Computed values

Compound & Symmetry & Case & Method & Remark & Bulk modulus [GPa] & measured \\
\hline
orthorhombic Ag3In5Sn3Sb & Amm2, no. 38 & - & PET-OMat-S (machine-learned potential) & doubtful: it relaxed to a cell whose proportions differ from the given one's by over 8% & 37 & - \\
tetragonal La2MnTi3O10 & I-4m2, no. 119 & - & SevenNet-0 (machine-learned potential) & - & 131 & - \\
trigonal elemental sulfur (S) & P3121, no. 152 & - & PET-OMat-S (machine-learned potential) & - & 6 & S (Fddd): bulk modulus = 7.8 GPa (298 K) \\
orthorhombic WMoV2O8 & Cmmm, no. 65 & - & PET-OMat-S (machine-learned potential) & doubtful: it relaxed to a cell whose proportions differ from the given one's by over 8% & 196 & - \\
rhombohedral ordered HgS0.6Se0.4 & R3m, no. 160 & - & Stillinger-Weber (force field) & - & 61 & - \\
AuCu3O2 & R-3m & - & PBEsol & - & 126 & - \\
monoclinic In5N2Sb2As & C2, no. 5 & - & PET-MAD-S 1.6 (machine-learned potential) & - & 69 & - \\
orthorhombic WAl3N2 & Imm2, no. 44 & - & PET-MAD-S 1.6 (machine-learned potential) & doubtful: it relaxed to a cell whose proportions differ from the given one's by over 8% & 191 & - \\
WMo3S8 & Pmm2 & - & GFN1-xTB (tight binding) & doubtful: it relaxed to a cell whose proportions differ from the given one's by over 8% & 56 & - \\
orthorhombic TaReMoP3 & Amm2, no. 38 & - & PET-OMat-S (machine-learned potential) & - & 210 & - \\
Sr2CaGa3Si3H3 & R3 & - & PET-OMat-S+D3(BJ) (machine-learned potential) & - & 57 & - \\
cubic niobium(III) nitride (NbN) & Fm-3m, no. 225 & same cell size and shape as ZrN & optB88-vdW & - & 179 & unstrained NbN (Fm-3m): bulk modulus = 292 GPa (single crystal, from measured single-crystal elastic constants) \\